1. LiNiAl2 [Fm-3m]: PBE mean atomic volume 12.8 A^3/atom
2. Zr3ON3Br [Cmcm, No. 63]: r2SCAN mean atomic volume 15.4 A^3/atom
3. Na5Sc3Mo2Te10 [C2/m, No. 12]: r2SCAN mean atomic volume 28.3 A^3/atom
4. BaSi6 [Cmcm, No. 63]: r2SCAN mean atomic volume 20.1 A^3/atom [experimental value: volume = 19.84 Å³/atom (293 K, diffraction)]
5. KAgO2 [Cmcm, No. 63]: r2SCAN mean atomic volume 18.8 A^3/atom
6. LuZrNi2 [Amm2, No. 38]: r2SCAN mean atomic volume 17.3 A^3/atom
7. ScZrBi [I4/mmm]: r2SCAN mean atomic volume 23.8 A^3/atom
8. Cs5TlTe2S [Pm, No. 6]: optB86b-vdW mean atomic volume 44.0 A^3/atom